| Formula | Space group | Case | expt. | Functional | Result |
|---|---|---|---|---|---|
| SrRhSi2 | P2_1/m, #11 | - | - | r²SCAN | shear modulus μ 59 GPa; elastic modulus 148 GPa |
| Fe7Ni5 | Cmmm, #65 | - | - | r²SCAN | total magnetic moment per atom 2.0 μB/atom |
| MgHf2O5 | Cmcm, #63 | - | - | r²SCAN | shear modulus μ 69 GPa; elastic modulus 181 GPa |
| BiPd3O6 | Cmmm | (021) surface | - | r²SCAN | surface energy 0.6 J/m^2 |
| NaCu3Sb2 | C2/m, #12 | - | - | r²SCAN | volume per atom 20 Å^3/atom |
| Sr3MgSi2O8 | C2/c, #15 | - | Sr3MgSi2O8 (monoclinic P21/a, P21/c): band gap 5.96 eV (powder, diffuse reflectance spectroscopy) | HSE | theoretical minimum direct band gap 6.64 eV |
| Tl2CO3 | C2/m | - | - | r2SCAN+rVV10 | total magnetic moment per atom 0.0 μB/atom |
| Y3C | C2/m | - | - | rev-vdW-DF2 | formation energy -0.2 eV/atom |